DFT results

SeTe [C2/m] (+1% biaxial strain in the (001) plane) was studied in r2SCAN+rVV10, where its calculated band gap equals 0.00 eV. Experiment gives unstrained Se0.5Te0.5 (alloy, P3121) an optical gap of 0.75 eV (approximate, nominal composition, optical absorption). WCl6 [R-3] (at 6 GPa) was studied in vdW-DF-C09, where its calculated band gap equals 1.04 eV. Within SG4, Y2Au6Al [C2/m] is found to have a calculated band gap of 0.00 eV. Within DFT (r2SCAN), Cs2AuAs [Cmcm] (on the lattice of Cs2AuSb) is found to have a calculated band gap of 0.92 eV. Within r2SCAN+SOC, Cu2CdSiS4 [Aem2] is found to have a calculated band gap of 0.00 eV. In the lab, Cu2CdSiS4 (wurtz-stannite, Pmn21) shows a band gap of 2.45 eV (300 K, indirect). Y2TiMoCSi2 [Cm] was studied in DFT (PBEsol), where its calculated band gap equals 0.00 eV. 15R-ZnS (+2.25% shear strain between [1-100] and [11-20]) was studied in MS1, where its calculated band gap equals 2.71 eV. When unstrained ZnS (sphalerite, F-43m) is measured, the band gap is 3.6 eV (at Γ). Within DFT (r2SCAN), TaNbMn2Cr2 [Imm2] (on the lattice of TaNbV2Cr2) (remark: doubtful) is found to have a calculated band gap of 0.00 eV. Lu2S2Te [Immm] was studied in EV93, where its calculated band gap equals 2.07 eV. TaAsP [P2/c] (-1.6% uniaxial strain along [010]) was studied in hybrid DFT (HSE06), where its calculated band gap equals 0.00 eV. Ti2NbMoS8 [Pmm2] (+2% uniaxial strain along [100]) was studied in mBEEF, where its calculated band gap equals 0.00 eV. Within PBE0, O3-LiCrO2 (spins alternating (10-11) planes) is found to have a calculated band gap of 5.51 eV. Within DFT (PBEsol), Sc2AuGa3 [P3m1] (+3.6% shear strain between [0001] and [11-20]) is found to have a calculated band gap of 0.00 eV. corundum-type V2O3 [R-3c] (-1% biaxial strain in the (11-20) plane) was studied in DFT (LDA), where its calculated band gap equals 0.00 eV. Measurements on unstrained V2O3 (monoclinic, antiferromagnetic insulator, C2/c) find a band gap of 0.75 eV (single crystal, optical conductivity). Within B1WC, BeHg4Se5 [I-4] (-0.8% biaxial strain in the (100) plane) is found to have a calculated band gap of 0.51 eV. Within B3PW91, Y2HfN2S2 [I4/mmm] is found to have a calculated band gap of 2.05 eV. AgCu [P4/mmm] (-1% uniaxial strain along [100]) was studied in DFT (r2SCAN), where its calculated band gap equals 0.00 eV. Within DFT (r2SCAN), BaYO6I [P312] is found to have a calculated band gap of 3.03 eV. Nb2Se3 [P21/m] (+3.6% biaxial strain in the (100) plane, other dimensions held) was studied in hybrid DFT (HSE06), where its calculated band gap equals 0.00 eV. When unstrained Nb2Se3 (P21/m) is measured, the band gap is 0 eV (a metal, no gap). PdAu6Sn [I4/mmm] was studied in DFT (LDA), where its calculated band gap equals 0.00 eV. Within r2SCAN+D3(BJ), TaSn2S6 [C2/m] is found to have a calculated band gap of 0.00 eV. Within WC, TaNbPd6 [P-6m2] (-1% biaxial strain in the (11-20) plane) is found to have a calculated band gap of 0.00 eV. Within HSEsol, Mg2Ti2Ir2InAl [P-4m2] (+1% biaxial strain in the (001) plane) is found to have a calculated band gap of 1.26 eV. Na3VTe4 [P-43m] (on the lattice of Ag3VTe4) was studied in DFT (PBEsol), where its calculated band gap equals 0.50 eV.